When YScIn2N4 (R3m) is calculated with GGA-PBEsol, the C<sub>13</sub> is 97.03 GPa, the C<sub>33</sub> is 343.3 GPa, the C<sub>44</sub> is 94.27 GPa and the VRH Poisson's ratio is 0.255.

When the MgZnO<sub>2</sub> (100) surface (Pmn2<sub>1</sub>) (6.6 Å thick) is calculated with GGA-PBE, the EA is 3.56 eV.

We ran PBE+D3(BJ) on Mo<sub>2</sub>Se<sub>3</sub>Te (Cm) and found that its calculated bandgap energy is 0.65 eV. Experimentally, Mo2Se3Te (alloy, P63/mmc) has an optical gap of 1.42 eV (1 layer, photoluminescence peak).

When a neutral Cu monovacancy in BaCuGaP<sub>2</sub> (I-4m2) (cell size N<sub>atoms</sub> = 25) is calculated with GGA-PBEsol, the mean outward NN displacement Δr around the defect is 0.040 Å and the maximum host-atom displacement Δr<sub>max</sub> is 0.101 Å.

We ran r²SCAN on the tetragonal BaZn<sub>2</sub>As<sub>2</sub> (101) surface (3.9 Å thick) and found that its EA is 3.24 eV.

We ran GGA-PBEsol on CdZnSSe (P3m1) and found that its a is 4.009 Å and its unit-cell parameter c is 6.716 Å.

When a sheet of β-GaSe (P63/mmc) (2 layers) is calculated with rev-vdW-DF2, the calculated minimum vertical band gap is 1.443 eV. In the lab, bulk GaSe (P63/mmc) shows a smallest direct gap of 1.97 eV (powder, diffuse reflectance).

We ran GGA-PBEsol on a two-dimensional (2D) nanosheet of Pb<sub>2</sub>Sn<sub>2</sub>I<sub>7</sub>Br and found that its mixing energy relative to isostructural PbSnBr<sub>4</sub> and PbSnI<sub>4</sub> sheets is 1.458 meV/atom.

When a substitutional Mn impurity at the Cr site in chromic fluoride (R-3c) (1 out of 8) is calculated with r²SCAN, the a is 4.913 Å, the unit-cell parameter c is 13.32 Å, the avg. dopant–NN distance (6 neighbors) is 1.925 Å and the ΔV/V (per-atom volumes) is 0.923 %.

We ran r²SCAN on NiPdGeSi (Pm) and found that its density of states within about 0.4 eV of the Fermi energy is 0.278 states/eV per atom.

We ran PBE+D3(BJ) on a substitutional Bi impurity at the Te site (site 3 of 3) in HfSeTe (P3m1) (8.33% Bi doping) and found that its a is 3.780 Å, its unit-cell parameter c is 19.21 Å, its avg. dopant–NN distance (3 neighbors) is 3.050 Å and its ΔV/V (per-atom volumes) is -0.430 %.

When Ga substituting for Li in hcp Li (P63/mmc) (1 in 36) is calculated with GGA-PBE, the a is 3.029 Å, the unit-cell parameter c is 4.957 Å, the avg. dopant–NN distance (12 neighbors) is 2.927 Å and the ΔV/V (per-atom volumes) is -2.971 %.

We ran GGA-PBEsol on the (100) surface of ZrHf3O8 (Cmmm) (6.8 Å film) and found that its surface formation energy is 0.86 J/m².

We ran GGA-PBEsol on P substituting for Si (site 3 of 3) in Si7Ge (P-42m) (under +2.4% of biaxial strain in the (001) plane, 1 in 28) and found that its calculated electronic gap between occupied and empty levels is 0.000 eV.

We ran GGA-PBE on neutral antisite W on the Se sublattice (next to 1 Mo and 2 W) in a sheet of WMo<sub>2</sub>S<sub>2</sub>Se<sub>4</sub> (cell size N<sub>atoms</sub> = 27) and found that its vertical distance between the top and bottom atoms is 3.477 Å, its mean outward NN displacement Δr around the defect is 0.022 Å and its maximum host-atom displacement Δr<sub>max</sub> is 0.090 Å.

When a neutral Ge monovacancy in Si<sub>2</sub>CGe (P-4m2) (32 atoms per supercell, pure elements as reference) is calculated with GGA-PBE (remark: doubtful), the ΔE<sub>f</sub> is -1.61 eV.

When the CuTaS<sub>3</sub> (001) surface (Pnma) (11.7 Å thick) is calculated with GGA-PBEsol, the calculated bandgap energy is 0.34 eV. Measurements on bulk CuTaS3 (Pnma) find a band gap of 1.24 eV (photoluminescence).

When SnPtS<sub>4</sub> (P2/m) is calculated with HSE06@PBE, the calculated bandgap energy is 1.33 eV.

We ran optB88-vdW on neutral antisite C on the Si sublattice in NbSiC<sub>2</sub> (P6<sub>3</sub>mc) (32 atoms per supercell, pure elements as reference) (remark: doubtful: it includes the strain energy of another functional's geometry) and found that its ΔE<sub>f</sub> is 3.82 eV.

We ran PET-OMat-S (machine-learned potential) on a substitutional Fe impurity at the Al site in ScAlN<sub>2</sub> (Cm) (biaxial ε<sub>∥</sub> = +1.5% in (10-10) ({211} in cubic indices), 1/9 substitution) and found that its substitution energy E<sub>sub</sub> is 3.37 eV.

When Ta<sub>2</sub>TiNbB<sub>4</sub> (P2/m) is calculated with GGA-PBEsol, the a is 5.563 Å, the unit-cell edge length b is 3.217 Å, the unit-cell parameter c is 5.561 Å, the mass density is 9.660 g/cm3, the nearest-neighbor distance averaged over all atoms is 2.264 Å and the mean Nb–neighbor distance (6 nearest neighbors) is 2.273 Å.

When a neutral Mo monovacancy in WMoS<sub>2</sub>Te<sub>2</sub> (P3m1) (24 atoms per supercell, pure elements as reference) is calculated with SCAN (remark: doubtful: it includes the strain energy of another functional's geometry), the ΔE<sub>f</sub> is 4.07 eV.

When GeSb<sub>2</sub>Se<sub>2</sub>Te<sub>2</sub> (R-3m) is calculated with LAK, the density of states within about 0.4 eV of the Fermi energy is 0.289 states/eV per atom.

We ran GGA-PBEsol on the (100) surface of monoclinic AlGaO3 (C2/m) (11.8 Å film) and found that its valence band maximum below the vacuum level is 7.18 eV.

When the Ni<sub>3</sub>Ga<sub>4</sub> (001) surface (C2/m) (13.7 Å thick) is calculated with GGA-PBEsol, the work function φ is 4.44 eV.

When the SnGe<sub>2</sub>Te<sub>3</sub> (010) surface (Cm) (4.3 Å thick) is calculated with r²SCAN, the EA is 4.14 eV.

When a substitutional Al impurity at the Sn site in SnSiGe<sub>2</sub> (R3m) (1 out of 7) is calculated with GGA-PBEsol, the substitution energy E<sub>sub</sub> is 0.01 eV.

We ran LDA on In<sub>4</sub>Ga<sub>2</sub>AsP<sub>2</sub>Sb<sub>3</sub> (P1) and found that its ΔH<sub>f</sub> is -0.17 eV/atom.

We ran LDA on Bi<sub>4</sub>Se<sub>3</sub>S<sub>2</sub>Te (Cm) (remark: doubtful: it includes the strain energy of another functional's geometry) and found that its mixing enthalpy with respect to C2/m Bi<sub>4</sub>Se<sub>5</sub>Te and C2/m Bi<sub>4</sub>S<sub>5</sub>Te is 3.653 meV/atom.

When Ge<sub>2</sub>SiC<sub>3</sub> (Cm) is calculated with GGA-PBE, the ΔH<sub>f</sub> is 0.44 eV/atom.

We ran PET-OMat-S (machine-learned potential) on Y2Ni2BiSb (R3m) and found that its ΔH<sub>f</sub> is -0.78 eV/atom.

When a neutral Zn monovacancy (site 2 of 3) in MgZn<sub>5</sub>O<sub>6</sub> (R3) (cell size N<sub>atoms</sub> = 24) is calculated with GGA-PBEsol (remark: doubtful: the moment doesn't fit the electron count, so bands are partly filled on this k-mesh), the net spin magnetic moment per cell is 1.767 μB and the largest atomic spin magnetic moment is 0.318 μB.